Calculated properties

When ScNbSi2 in Pmc21 is calculated with GGA-PBE, the mean atomic volume is 16.4 Å^3/atom.
We ran GGA-PBEsol on Ni5CoFeMn in No. 47 and found that its mean atomic volume is 10.7 Å^3/atom.
We ran DFT-LDA on Bi2TiS6 in No. 43 (biaxially strained by +0.75% in the (001) plane) (remark: doubtful: it relaxed to a cell whose proportions differ from the given one's by over 8%) and found that its mean atomic volume is 28.0 Å^3/atom.
When AlIn3O6 in R3 is calculated with DFT-LDA, the mean atomic volume is 11.3 Å^3/atom.
When CdBrI in No. 156 is calculated with optB88-vdW, the mean atomic volume is 33.3 Å^3/atom.
When Al2Hf5C3 in No. 166 is calculated with GGA-PBE, the mean atomic volume is 15.9 Å^3/atom.
We ran AM05 on AlN (aluminum nitride) (biaxially strained by +1.5% in the (0001) plane) and found that its mean atomic volume is 10.7 Å^3/atom. Experimentally, unstrained AlN (P63mc) has a volume of 10.43 Å³/atom (diffraction).
When W (tungsten) is calculated with GGA-PBE, the mean atomic volume is 16.2 Å^3/atom. Experiment gives it a volume of 15.85 Å³/atom (298 K, diffraction).
When SrBrI in P3m1 is calculated with rev-vdW-DF2, the mean atomic volume is 40.7 Å^3/atom.
When Mo2WN3 in No. 12 is calculated with PET-MAD-S 1.6 (machine-learned potential), the mean atomic volume is 10.0 Å^3/atom.
We ran GGA-PBE on In3GaSb4 in Pm and found that its mean atomic volume is 34.8 Å^3/atom.
When Sn2Cu3Li in No. 164 is calculated with AM05, the mean atomic volume is 17.9 Å^3/atom.
We ran MACE-MPA-0 (machine-learned potential) on Hf4Zr3Sn in Pmm2 and found that its mean atomic volume is 22.6 Å^3/atom.
We ran GGA-PBE on Fe11TiHo in No. 44 and found that its mean atomic volume is 12.9 Å^3/atom.
When ZnCdMgTe3 in No. 156 is calculated with GGA-PBE, the mean atomic volume is 33.4 Å^3/atom.
When Pb2SnTiO6 in P4/mmm (at 12 GPa) is calculated with SevenNet-0 (machine-learned potential), the mean atomic volume is 12.5 Å^3/atom.
When ordered Ag2Se0.25S0.75 in No. 221 is calculated with PET-OMat-S (machine-learned potential), the mean atomic volume is 20.8 Å^3/atom.
We ran r2SCAN meta-GGA on Al3In2P2As3 in No. 160 and found that its mean atomic volume is 24.0 Å^3/atom.
When ordered Ge0.5Si0.5C in No. 160 is calculated with GGA-PBE, the mean atomic volume is 11.8 Å^3/atom.
We ran DFT-LDA on ordered Mg0.5Zn0.5O in No. 8 and found that its mean atomic volume is 11.6 Å^3/atom.
When Cu8Mn6V6Be9 in No. 225 is calculated with GGA-PBE, the mean atomic volume is 11.5 Å^3/atom.
We ran SevenNet-0 (machine-learned potential) on Ga2InN3 in No. 8 (biaxially strained by +2% in the (100) plane) and found that its mean atomic volume is 13.4 Å^3/atom.
When cubic CsPbBr3 in Pm-3m (+2.4% uniaxial strain along [110]) is calculated with GGA-PBE, the mean atomic volume is 43.6 Å^3/atom. Experimentally, unstrained CsPbBr3 (Pm-3m) has a volume of 40.45 Å³/atom (diffraction).
We ran MACE-MPA-0 (machine-learned potential) on SnZrSr2O6 in No. 123 (under an applied pressure of 4 GPa) and found that its mean atomic volume is 13.9 Å^3/atom.
We ran GGA-PBE on Fe4Ni in C2/m (+3% biaxial strain in the (100) plane) and found that its mean atomic volume is 11.8 Å^3/atom.
We ran GGA-PBEsol on ordered NbAs0.5P0.5 in No. 44 and found that its mean atomic volume is 16.3 Å^3/atom.
When Cu2NiPt in No. 12 (under an applied pressure of 1.5 GPa) is calculated with EAM (force field), the mean atomic volume is 11.6 Å^3/atom.
When GaPtMn2 in No. 47 (ε_[010] = +1%, uniaxial) is calculated with GGA-PBEsol, the mean atomic volume is 13.6 Å^3/atom.
We ran SevenNet-l3i5 (machine-learned potential) on MnTiPb2O6 in No. 123 and found that its mean atomic volume is 12.3 Å^3/atom.
When ordered Ge0.625Si0.375 in No. 156 is calculated with GGA-PBEsol, the mean atomic volume is 21.6 Å^3/atom.
We ran GGA-PBEsol on NbTa5C6 in No. 47 (biaxially strained by -1.5% in the (001) plane) and found that its mean atomic volume is 10.7 Å^3/atom.
When ordered W0.5Mo0.5Si2 in No. 12 is calculated with MACE-MPA-0 (machine-learned potential), the mean atomic volume is 13.5 Å^3/atom.